{"compound": "cubic RbCdF3 (rubidium cadmium fluoride)", "space_group": "Pm-3m", "system": "lattice fixed to that of CsCdF3", "method": "DFT (PBE)", "remark": "without LO-TO splitting", "highest zone-center phonon [cm⁻¹]": 338}
{"compound": "orthorhombic ZnSnO2", "space_group": "Pmm2", "method": "rev-vdW-DF2", "volume [Å³ per atom]": 16.9}
{"compound": "monoclinic AlAgCu2", "space_group": "P2/m", "method": "PET-OMat-S (machine-learned potential)", "formation energy [eV per atom]": -0.04}
{"compound": "α-PbO2-type tin dioxide", "system": "-1.5% [100] uniaxial strain", "method": "rigid-ion Morse (force field)", "volume [Å³ per atom]": 11.8, "experiment": "unstrained SnO2 (P42/mnm): volume = 11.91 Å³/atom (diffraction)"}
{"compound": "Pt2Se3Te", "space_group": "P-3m1", "system": "-1% biaxial strain in the (0001) plane", "method": "r2SCAN+D3(BJ)", "strain normal to the (0001) plane [%]": 2.091}
{"compound": "Co2PtCuAl2", "space_group": "P-4m2", "method": "MACE-MPA-0 (machine-learned potential)", "volume [Å³ per atom]": 15.7}
{"compound": "2H-YCuO2", "space_group": "P63/mmc", "method": "DFT (PBE)", "density [g/cm³]": 4.897, "mean distance to the nearest neighbour [Å]": 1.949, "lattice constant a [Å]": 3.552, "lattice constant c [Å]": 11.45, "mean distance from the Y site to its 6 nearest neighbours [Å]": 2.294, "experiment": "a = 3.522, c = 11.42 Å (powder)"}
{"compound": "trigonal Ni2NCl", "space_group": "P3m1", "method": "rSCAN", "density of states within about 0.2 eV of the Fermi level [states/eV per atom]": 0.740, "mean Fermi velocity [10⁵ m/s]": 2.655}